Calculated properties

Task: estimate the DFT-PBE result for neutral bismuth on the tellurium site (next to 3 Bi) in a sheet of GeBiSbTe₄ (28-atom host supercell).
Answer: calculated widest gap near the Fermi level 0.530 eV and calculated gap between filled and empty levels 0.000 eV

Q: What does optB88-vdW give for a sulfur atom occupying a nitrogen lattice site (next to 4 Ga) in Ga₂AlN₃ in P3m1 (+4.5% (0001) biaxial strain ({111} of the parent cubic lattice), 1 out of 12 replaced)?
A: The calculated widest gap near the Fermi level is 1.452 eV and the calculated gap between filled and empty levels is 0.000 eV.
In experiments on Ga2AlN3 (alloy, P63mc), the band gap is 4.09 eV (film, photoluminescence peak).